DFT results

Calculations on fluorite-type cobalt disilicide with r2SCAN meta-GGA yield a cell volume per atom of 12.6 Å^3/atom. In experiments on CoSi2 (Fm-3m), the volume is 12.87 Å³/atom (diffraction).